Computed values

chalcopyrite CuBS2, +2.4% biaxial strain parallel to (001)
functional: GW (G0W0@PBEsol)
theoretical band gap: 2.22 eV
experimental value: unstrained CuBS2 (I-42d): band gap 3.61 eV (powder, UV-Vis diffuse reflectance)

Y2O2Te [I4/mmm], +2% biaxial strain parallel to (001)
functional: GGA-PBEsol
average volume per atom: 19.1 Å^3/atom

SnCdSeTe, ultrathin sheet, with the lattice vectors of SnGeSeTe
functional: PW91
theoretical band gap: 0.00 eV

chalcopyrite ZnSiAs2, -1% biaxial strain parallel to (100)
functional: GGA-PBEsol
remark: doubtful
static dielectric constant ε_0: 14.4

Cd3GaC [Pm-3m]
functional: r²SCAN
formation energy from the elements: 0.75 eV/atom

Sr3Zr2O7 [I4/mmm], with the lattice vectors of Sr3Ru2O7
functional: GGA-PBE
theoretical band gap: 3.49 eV

HfSiCSn [P3m1], with the lattice vectors of GeSiCSn
functional: GGA-PBE
average nearest-neighbor distance ⟨d_NN⟩: 2.166 Å
d_avg (Hf site to first-shell neighbours): 2.465 Å

LiInHf2O6 [R3], -2% uniaxial strain along [0001]
functional: GGA-PBEsol
a-axis lattice constant: 5.396 Å
unit-cell parameter c: 14.15 Å
theoretical density: 8.026 g/cm3
average nearest-neighbor distance ⟨d_NN⟩: 2.042 Å
shortest O–X distance (X in the first shell): 2.018 Å
distance from oxygen to the furthest atom in its first coordination sphere: 2.238 Å

CdZnTe2 [P3m1]
functional: GGA-PBE
average volume per atom: 32.5 Å^3/atom

simple cubic Sb, P = 2 GPa
functional: DFT-LDA
remark: doubtful
DOS within ~0.2 eV of E_F: 0.454 states/eV per atom

GeC3O8 [C2]
functional: DFT-LDA
theoretical band gap: 4.28 eV

ordered In0.5Al0.5As0.5Sb0.5 [Pmm2], -0.5% biaxial strain parallel to (001)
functional: PET-MAD-S 1.6 (machine-learned potential)
wavenumber of the lowest-lying optical phonon at the Brillouin zone centre (negative if imaginary): 59.38 cm-1